Calculated properties

PET-OMAD, Reuss's bound at 300 K, on a structure that the potential relaxed and DFT didn't gives α-germanium telluride a bulk modulus of 37 GPa. Experiment gives GeTe (R3m) a bulk modulus of 36.7 GPa (resonant ultrasound spectroscopy at room temperature).